crystal & space group & case & theory & volume [Å³ per atom] & experiment \\
\hline
Ge7C & Pmm2 & - & PBEsol & 19.6 & - \\
C₃PbTi₄ & #166 & - & PBEsol & 12.5 & - \\
C₂Nb₃P₂Zr & #156 & - & HSE06 & 13.9 & - \\
AlCd₂In₃Se₈ & #166 & - & PBEsol & 25.3 & - \\
Co₆MnTi & #123 & (001) biaxial strain, ε = +1.5% & PET-OMat-S (machine-learned potential) & 11.0 & - \\
CaO₈Sb₄Sr & #8 & - & MACE-MPA-0+D3(BJ) (machine-learned potential) & 17.7 & - \\
ZnSc2SnO6 & R3 & - & rigid-ion Morse (force field) & 11.5 & - \\
CaGaPt₂Zn & #129 & - & r²SCAN & 18.4 & - \\
RuSc₆Se₂ & #189 & pressurized to 12 GPa & r²SCAN & 17.9 & - \\
Sc4ZnC2Pb & P-6m2 & - & r²SCAN & 18.1 & - \\
Hf₄S₃Se₅ & #6 & - & vdW-DF2 & 27.1 & - \\
In₂Rh & #225 & - & PBEsol & 20.7 & - \\
GeO₂Sn & #7 & - & rev-vdW-DF2 & 17.8 & - \\
C₁₄H₁₂N₂S₄ & #2 & - & r²SCAN+D4 & 11.0 & - \\
Ni₂O₆Sr & #162 & - & PBEsol & 12.1 & - \\
Pt5Ag & Cmmm & - & PBEsol & 15.2 & - \\
SnU & #166 & +0.8% [0001] uniaxial strain & r²SCAN & 24.0 & - \\
Mg₂S₂SnTe & #139 & - & PET-MAD-S 1.6 (machine-learned potential) & 23.6 & - \\
AgSSb & #62 & - & SG4 & 25.9 & - \\
Br₂I₂O₃W₂ & #1 & - & rev-vdW-DF2 & 24.7 & - \\
AgGaS2 & P3m1 & -1.5% uniaxial strain along [11-20] & PBEsol & 18.2 & unstrained AgGaS2 (I-42d): volume 21.30 Å³/atom (diffraction) \\
CoNiRuSi₆ & #156 & - & PBEsol & 13.4 & - \\
HfGeN2O & Cc & -0.5% biaxial strain in the (001) plane & r²SCAN & 16.9 & - \\
Fe7Ni & Pmmm & -2.25% biaxial strain in the (001) plane & PBEsol & 10.7 & - \\
Bi3SbSeTe5 & Pm & +1% biaxial strain in the (001) plane & GFN1-xTB (tight binding) & 29.5 & - \\
Mo₂S₈Ti & #164 & pressurized to 1 GPa & GFN1-xTB (tight binding) & 21.7 & - \\
As₂LiPdSr₂ & #187 & +1% [010] uniaxial strain & r²SCAN & 23.7 & - \\
C₂Cl₄N₃P & #63 & pressurized to 1.5 GPa & LDA & 15.9 & - \\
Cu₅NiSn₂ & #160 & - & r²SCAN & 13.7 & - \\
TaW₂ & #227 & - & MACE-MPA-0 (machine-learned potential) & 17.4 & - \\
FeNSmTi₂ & #123 & pressurized to 3 GPa & PBEsol & 15.1 & - \\
BrI₂In & #2 & pressurized to 4 GPa & r²SCAN+D3(BJ) & 32.1 & - \\